crystal  space group  case  experiment  theory  remark  result
BeMg4S5  R3m  -  -  r2SCAN  -  volume 20.9 Å³/atom
Sc2Au2Zn3  #12  -2.4% biaxial strain in the (100) plane  -  PET-OMAD-S (machine-learned potential)  -  volume 16.8 Å³/atom
CrIr  #123  on the lattice of VIr  -  r2SCAN  doubtful  shear modulus (Hill average) 133.8 GPa; Young's modulus (Hill average) 330.1 GPa; elastic constant C11 424.1 GPa; Poisson's ratio (Hill average) 0.234; longitudinal speed of sound in a polycrystal 5.102 km/s; transverse speed of sound in a polycrystal 3.007 km/s
SnBrI  #62  -  -  evGW0@PBEsol  -  theoretical band gap 3.38 eV
Ni8PdAuSn2  #2  at 7.5 GPa  -  WC  -  density of states within about 0.4 eV of the Fermi level 1.257 states/eV per atom
ThSi2-type yttrium disilicide  -  +3.6% biaxial strain in the (001) plane  -  HSE06  -  density of states within about 0.2 eV of the Fermi level 0.402 states/eV per atom; mean in-plane stress, positive in tension 1.880 GPa
RbMgAuTe2  #119  -  -  PBEsol+D3(BJ)  -  electron effective mass 0.12 m_e
V2Pd3  #139  -3% uniaxial strain along [110]  -  r2SCAN  -  volume 14.1 Å³/atom
Ca2MnSe3  #63  spins alternating (001) planes  -  HSE06  -  theoretical smallest direct gap 2.766 eV; largest spin moment on one atom 4.389 μB
dizirconium silicide  #140  +0.75% uniaxial strain along [001]  unstrained Zr2Si (I4/mcm): volume = 19.39 Å³/atom (diffraction)  MACE-MPA-0 (machine-learned potential)  -  volume 19.4 Å³/atom
Ba4BiO6  #167  -2.4% biaxial strain in the (10-10) plane  -  MACE-MPA-0 (machine-learned potential)  -  energy relative to the unstrained cell 9.375 meV/atom; mean in-plane stress, positive in tension -3.283 GPa
HfZrSn2S8  #12  +1.2% biaxial strain in the (001) plane  -  r2SCAN  -  volume 24.1 Å³/atom
vanadyl phosphate  #135  -1% uniaxial strain along [001]  -  evGW0@r2SCAN  -  theoretical smallest direct gap 4.485 eV
Ag2NiAu  #123  at 3 GPa  -  r2SCAN  -  volume 15.2 Å³/atom
MnPd11  #71  no spin  -  mBEEF  doubtful: it includes the strain energy of another functional's geometry  energy relative to the ferromagnetic start 2870 meV per Mn atom
Tl2HfBr5I  #107  -  -  r2SCAN+rVV10  -  hole mass (harmonic mean over directions) 0.793 m_e; median energy of the optical transitions 6.242 eV
LiRhSe2  #166  -  -  PBEsol  without LO-TO splitting  highest zone-center phonon 230 cm-1
GaAl2B2Sb5  #160  R3m order with 10% unlike pairs  -  PBEsol  -  energy relative to the R3m order with 20% unlike pairs 1.790 meV/atom
Ca6SnSiO2  P4/mmm  -1.2% biaxial strain in the (110) plane  -  r2SCAN  -  lattice constant a 6.723 Å; lattice constant c 4.706 Å; density 3.274 g/cm³; mean distance to the nearest neighbour 2.557 Å; shortest distance from Si to its first shell of neighbours 3.289 Å; longest distance from Si to its first shell of neighbours 3.361 Å
V2Pd2GeSi  #26  -  -  PET-OMat-S (machine-learned potential)  -  lowest optical phonon at the zone centre (negative if imaginary) 90.88 cm⁻¹
Sn3Ge7Si2  #8  +2% biaxial strain in the (010) plane  -  r2SCAN  -  volume 25.9 Å³/atom
Hg3Sn2S2Te3  #160  -  -  r2SCAN  -  volume 26.5 Å³/atom
C24H56BiI9N4  #2  -1.5% uniaxial strain along [010]  -  PBEsol  doubtful  electron effective mass 4.38 m_e
C4N5S3  P-1  -1% biaxial strain in the (100) plane  C4N5S3 (P-1): a = 4.446, b = 8.407, c = 9.671 Å (single crystal, 293 K, single-crystal X-ray diffraction, on the paper's own axes)  r2SCAN+D3(BJ)  -  lattice constant a 4.195 Å; lattice constant b 8.318 Å; lattice constant c 9.813 Å; density 2.217 g/cm³; mean distance to the nearest neighbour 1.427 Å; shortest distance from S to its first shell of neighbours 1.620 Å